chalcopyrite lithium indium ditelluride; r²SCAN+rVV10; shear modulus μ: 12 GPa; elastic modulus: 30 GPa
magnesium selenide (MgSe) in P4222, no. 93; r2SCAN; shear modulus μ: 15 GPa; elastic modulus: 37 GPa
Nb5Fe3 in Im-3m, no. 229; r2SCAN; shear modulus μ: 61 GPa; elastic modulus: 162 GPa
Ba5SrAuScHf2Ti2O18 in Imm2, no. 44; r2SCAN; shear modulus μ: 100 GPa; elastic modulus: 250 GPa
Rh2Se3 in R-3c, no. 167; r²SCAN+rVV10; shear modulus μ: 62 GPa; elastic modulus: 160 GPa
Mn2Zr5O12 in P-1, no. 2; r²SCAN+U; shear modulus μ: 67 GPa; elastic modulus: 178 GPa
SnVO4 in Cmmm; r²SCAN+U; shear modulus μ: 117 GPa; elastic modulus: 301 GPa
NiCr2S4 in C2/m; r2SCAN; shear modulus μ: 55 GPa; elastic modulus: 134 GPa
CdInBiTe in P2/m, no. 10; r²SCAN+rVV10; shear modulus μ: 11 GPa; elastic modulus: 29 GPa
Ni3Ti5Cl24 in P-31m, no. 162; r²SCAN+U+rVV10; shear modulus μ: 9 GPa; elastic modulus: 23 GPa
BiGeTe3 in P-31c, no. 163; r²SCAN+rVV10; shear modulus μ: 14 GPa; elastic modulus: 35 GPa
NbMn2C2 in P-3, no. 147; PBEsol; shear modulus μ: 59 GPa; elastic modulus: 163 GPa
bismuth iron oxide (BiFeO3) in Pc, no. 7; r²SCAN+U; shear modulus μ: 47 GPa; elastic modulus: 118 GPa
PaSc3Ir4Sb4 in P-43m, no. 215; r2SCAN; shear modulus μ: 56 GPa; elastic modulus: 147 GPa
Zn2GaMoO5 in P63/mmc, no. 194; r²SCAN+U; shear modulus μ: 52 GPa; elastic modulus: 142 GPa
bismuth uranate (Bi2UO6) in P-3m1, no. 164; r2SCAN; shear modulus μ: 54 GPa; elastic modulus: 145 GPa
LaCu2Si2 in I4/mmm, no. 139; r2SCAN; shear modulus μ: 73 GPa; elastic modulus: 179 GPa
YFeAlSi2 in P3m1, no. 156; r2SCAN; shear modulus μ: 44 GPa; elastic modulus: 113 GPa
CrNb12O10 in I4mm, no. 107; r2SCAN; shear modulus μ: 126 GPa; elastic modulus: 318 GPa
Mn2GeWO6 in P21/c; r²SCAN+U; shear modulus μ: 81 GPa; elastic modulus: 215 GPa
iron monosilicide (FeSi) in C2/m, no. 12; r2SCAN; shear modulus μ: 108 GPa; elastic modulus: 266 GPa; vs experimental value: FeSi (P213): shear modulus 116.5 GPa (ultrasonic interferometry with synchrotron X-rays), Young's modulus 312 GPa (polycrystal, 273 K, flexural resonance)
(H3O)LiSO4 in Pna21, no. 33; r2SCAN; shear modulus μ: 16 GPa; elastic modulus: 41 GPa
Ti4VMoC3N3 in P63/mmc; r2SCAN; shear modulus μ: 213 GPa; elastic modulus: 518 GPa
V2NiH6 in C2/m, no. 12; r2SCAN; shear modulus μ: 41 GPa; elastic modulus: 112 GPa